At the r2SCAN meta-GGA level, HfTi2N (Cmmm) shows a formation energy from the elements of -1.1 eV per atom.
According to r2SCAN meta-GGA, cubic AlOTi3 (Pm-3m) has a specific surface energy of the easiest face in its most favourable termination of 1.34 J m-2 and a work function Φ for the most stable facet and termination of 2.96 eV.
According to r2SCAN meta-GGA, hexagonal cesium dithionate (Cs2S2O6) (P6_3mc) has a flatness of the Wulff polyhedron of 1 and a weighted surface energy of the Wulff shape of 0.18 J m-2.
According to r2SCAN meta-GGA, a (310)-oriented cubic Hf4N surface (Pm-3m) has a surface energy of 2.2 J m-2.
At the r²SCAN+rVV10 level, orthorhombic As3Ba3Pd2 (Cmcm) shows a volume per atom of 27 Å³ per atom.
At the r²SCAN, harmonic level, Mg2Pt3Ga (R-3m) shows a softest optical mode frequency at the Γ point (r2SCAN, negative for an unstable mode) of -20 cm-1, a highest zone-centre mode frequency from r²SCAN, neglecting LO–TO splitting of 304 cm-1, a r2SCAN frequency of the softest cell-doubling mode (imaginary shown as negative) of -25 cm-1, a frequency of the leading phonon instability in r²SCAN (negative, 0 if no mode is unstable) of -25 cm-1 and a highest frequency in the r²SCAN phonon dispersion of 304 cm-1.
At the r2SCAN meta-GGA level, cubic NRh2Zr4 (Fd-3m) (no spin) shows a density of 8.16 g/cm3, an energy of cohesion of 6.60 eV per atom and a DOS at EF of 0.883 per eV per atom.
At the r2SCAN meta-GGA level, orthorhombic InS3Y (Pnma) shows a formation energy from the elements of -1.5 eV per atom.
According to r2SCAN meta-GGA, cubic CuEr4S3 (Pm-3m) has a formation energy from the elements of -1.7 eV per atom.
According to r2SCAN meta-GGA, orthorhombic GaTe2Y3 (Immm) has a modulus of rigidity of 35 GPa and an elastic modulus (E) of 89 GPa.
According to r2SCAN meta-GGA, tetragonal Al5Li2Mg (I4/mmm) has an average vacancy-set energy of 0.80 eV.
At the r²SCAN0 level, Sc8RuSi7O28 (Cm) shows a density of 3.61 g/cm3 and a formation energy ΔEcp relative to the most competing phases of 51 meV/atom.
At the r2SCAN meta-GGA level, a (100)-oriented tetragonal RuSi3Th surface (I4mm) shows an E_vac − EF of 4.0 eV.
According to r²SCAN+rVV10, inverse spinel zinc orthostannate (Imma) has a me* of 0.25 m_0. In the lab, Zn2SnO4 (Fd-3m) shows an electron mass of 0.23 m_e.
At the r2SCAN meta-GGA level, a (312)-oriented tetragonal CoCuZr4 surface (I422) shows a surface energy of 1.8 J m-2.
According to r²SCAN+rVV10, rock-salt tantalum carbide (Fm-3m) has a density of 14.50 g/cm3, an energy of cohesion of 8.75 eV per atom and a DOS at EF of 0.297 per eV per atom. In the lab, TaC (Fm-3m) shows a density of 14.5 g/cm³ (fcc) and a cohesive energy of 1635 kJ/mol, or 8.473 eV per atom (B1).
According to r2SCAN meta-GGA, Hf15VO32 (P1) has a density of 10.11 g/cm3, a formation energy ΔEcp relative to the most competing phases of 37 meV/atom and an energy of cohesion of 7.67 eV per atom.
According to PET-MAD, tetragonal Si4Ti5 (P4_12_12) (temperature: 1600) has a spread in axial thermal expansivity (largest minus smallest) from 300 to 1600 K, by molecular dynamics with a foundation-model potential of 0.6 ppm/K.
According to r²SCAN+rVV10, MgCd3(CO3)4 (R-3) has a magnetic moment per atom of 0.0 μB/atom.
At the r²SCAN, averaged at 300 K, over all directions level, Cu2MgSiSeS3 (Cm) shows a ⟨mh*⟩ of 1.23 m_0.
According to r2SCAN meta-GGA, D022 vanadium trialuminide (no spin) has a density of 3.79 g/cm3, an energy of cohesion of 4.20 eV per atom and a DOS at EF of 0.171 per eV per atom.
At the r2SCAN meta-GGA level, BaCu2Se2 (Pnma) shows a density of 6.47 g/cm3, a formation energy ΔEcp relative to the most competing phases of 1 meV/atom and an energy of cohesion of 4.03 eV per atom.
According to r²SCAN+U, FeO (C2/c) has a maximum local magnetic moment of 3.39 μ_B, a volume magnetization μ0M of 0.00 T and a ferromagnetic stabilization energy relative to the lowest competing magnetic order of -52 meV per magnetic atom. When FeO (Fm-3m) is measured, the ordered moment is 4.03 μB (for Fe, for the composition Fe₀.₉₉O, at 8 K, by neutron diffraction, on a powder).
At the r2SCAN meta-GGA level, hexagonal aluminum monosulfide (AlS) (P6_3/mmc) shows a density of 2.16 g/cm3, a formation energy ΔEcp relative to the most competing phases of 18 meV/atom and an energy of cohesion of 4.29 eV per atom.
According to HSE06, as a correction to r²SCAN+rVV10, a (010)-oriented monoclinic Al2As3In surface (Cc) has an E_vac − E_VBM (HSE06) of 5.62 eV and an electron affinity χ calculated with HSE06 of 3.56 eV.
According to r2SCAN meta-GGA, a (012)-oriented orthorhombic ordered TiGe0.25Si1.75 surface (I2_12_12_1) has an E_vac − EF of 4.3 eV.
According to r²SCAN+rVV10, CdTe (P6422) has a formation energy from the elements of -0.4 eV per atom. Experiment gives CdTe (F-43m) a formation enthalpy of -92.5 kJ/mol, or -0.479 eV/atom (single crystal, 298 K).
At the r²SCAN+rVV10 level, orthorhombic HgO24Pb23 (Amm2) shows a density of 9.37 g/cm3, a formation energy ΔEcp relative to the most competing phases of 19 meV/atom and an energy of cohesion of 4.14 eV per atom.
At the r²SCAN+D4 level, ScAsTe (Pnma) shows a formation energy from the elements of -1.1 eV per atom.
At the r2SCAN meta-GGA level, Lu7TiNb8C16 (P-1) shows a density of 9.32 g/cm3, a formation energy ΔEcp relative to the most competing phases of 11 meV/atom, an energy of cohesion of 7.20 eV per atom and a DOS at EF of 0.16 per eV per atom.
According to r2SCAN meta-GGA, triclinic Bi2O21S6 (P-1) has a formation energy from the elements of -1.4 eV per atom.
At the r²SCANh level, monoclinic ordered Ga0.875Al0.125NbO4 (Cm) shows a magnetic moment per atom of 0.0 μB/atom.